Calculated properties

| formula | symmetry | case | experiment | functional | remark | volume [Å³/atom] |
|---|---|---|---|---|---|---|
| PdY8 | P-62m, No. 189 | -1.6% biaxial strain parallel to (0001) | - | DFT-PBEsol | - | 28.1 |
| BaAu2SiS3Se | P1 | P1 order with 50% unlike pairs | - | PET-OMat-S (machine-learned potential) | - | 26.3 |
| Ga5IrU | P4/mmm, No. 123 | - | volume = 17.96 Å³/atom (diffraction) | MACE-MPA-0 (machine-learned potential) | - | 18.5 |
| As3In4N | P3m1, No. 156 | +2% strain applied along the [0001] axis | - | r2SCAN+rVV10 | - | 24.9 |
| Co2CuNi | P21/m, No. 11 | -3% strain applied along the [100] axis | - | PET-OMat-S (machine-learned potential) | - | 10.9 |
| Sn5S4Se6 | C2/m | - | - | rev-vdW-DF2 | - | 25.0 |
| AsC2CuMn4 | P-6m2, No. 187 | - | - | DFT-PBEsol | - | 10.6 |
| CuO6V2 | P-1, No. 2 | - | - | DFT-r2SCAN | - | 12.3 |
| CdSTe2Zn2 | C222, No. 21 | +2% biaxial strain parallel to (001) | - | DFT-HSE06 | - | 25.4 |
| AlCo2In | P-3m1, No. 164 | - | - | MACE-MPA-0 (machine-learned potential) | - | 13.4 |
| O7Sr2Ta2 | Cmc21, No. 36 | +3% biaxial strain parallel to (001) | unstrained O7Sr2Ta2 (Cmc21): volume = 13.84 Å³/atom (diffraction) | DFT-r2SCAN | - | 14.6 |
| Ag2CuFeO8P2 | P-4, No. 81 | +3% strain applied along the [001] axis | - | DFT-PBEsol | - | 13.3 |
| W2Ir3Co3 | Pm | - | - | DFT-r2SCAN | - | 13.3 |
| C4H6N2S3 | P21/c, No. 14 | - | volume = 12.83 Å³/atom (295 K, diffraction) | PET-MAD-S 1.6+D3(BJ) (machine-learned potential) | - | 12.3 |
| CdMg4Pd3 | R-3m, No. 166 | - | - | DFT-HSE06 | - | 17.0 |
| MgSn2Se3 | C2/m | Imm2 order | - | DFT-HSE06 | - | 25.2 |
| ClHOSr | P63mc, No. 186 | - | - | DFT-r2SCAN | - | 18.6 |
| Mg5TeSe4 | Immm | - | - | DFT-r2SCAN | - | 21.6 |
| Nb5Pb | Cmmm, No. 65 | - | - | DFT (LDA) | - | 18.2 |
| AuMgY2 | Fm-3m, No. 225 | -1% biaxial strain parallel to (111) | - | DFT-r2SCAN | - | 24.4 |
| Ni4Zn5 | I4/mmm, No. 139 | - | - | DFT-PBEsol | - | 11.8 |
| Mg5Se6Sr | C2/m, No. 12 | - | - | DFT-r2SCAN | - | 22.2 |
| NbS2Se2Sn | P-3m1, No. 164 | +1% biaxial strain parallel to (0001) | - | r2SCAN+D3(BJ) | - | 22.7 |
| ZrS | P4/nmm | +2% uniaxial strain along [100] | unstrained ZrS (P4/nmm): volume = 19.88 Å³/atom (diffraction) | DFT (LDA) | - | 17.0 |
| Ti | Im-3m | - | volume = 17.68 Å³/atom (298 K, diffraction) | r2SCAN+SOC | - | 17.2 |
| AsB2Sb | R3m, No. 160 | - | - | SG4 | - | 15.6 |
| Mn2NiS4 | C2/m, No. 12 | - | - | PET-OMat-S (machine-learned potential) | not the ground state | 14.3 |
| AuS2Sr | C2/m, No. 12 | - | - | DFT-PBEsol | - | 24.0 |
| hexagonal B2Nb | - | +1.2% biaxial strain parallel to (10-10) | - | DFT (LDA) | - | 9.1 |
| Mn3Si | Pm-3m | - | Mn3Si (Fm-3m): volume = 11.67 Å³/atom (diffraction) | DFT (LDA) | - | 10.8 |
| Ag2HgSe3SiTe | Cm, No. 8 | - | - | PET-OMat-S (machine-learned potential) | - | 28.1 |
| PdSi | Pm-3m | - | PdSi (Pnma): volume = 14.65 Å³/atom (diffraction) | PET-OMat-S (machine-learned potential) | - | 14.3 |